Calculated properties

| compound | symmetry | case | method | remark | result | experiment |
|---|---|---|---|---|---|---|
| Sr2ScNbO6 | No. 139 | - | PBEsol | - | atomic volume 13 Å^3/atom | - |
| Li4Mg2PbSn | No. 166 | +1.5% uniaxial strain along [0001] | MACE-MPA-0 (machine-learned potential) | - | atomic volume 20 Å^3/atom | - |
| Y2Ni2SiTe | No. 160 | - | PET-OMat-S (machine-learned potential) | - | atomic volume 20 Å^3/atom | - |
| Ta2N | P-31m | -1.2% uniaxial strain along [0001] | PET-OMat-S (machine-learned potential) | - | atomic volume 13 Å^3/atom | - |
| griceite (LiF) | - | - | HSE06 | - | theoretical minimum direct band gap 11.01 eV | band gap 14.2 eV |
| In2AlN3 | No. 146 | - | SevenNet-l3i5 (machine-learned potential) | - | atomic volume 14 Å^3/atom | - |
| WAsI | No. 187 | at 2 GPa | LDA | - | electronic density of states at the Fermi level N(E_F) 0.741 states/eV per atom | - |
| MgPb2O3 | No. 99 | - | SevenNet-l3i5 (machine-learned potential) | doubtful: it includes the strain energy of another functional's geometry | formation energy per atom -1.4 eV/atom | - |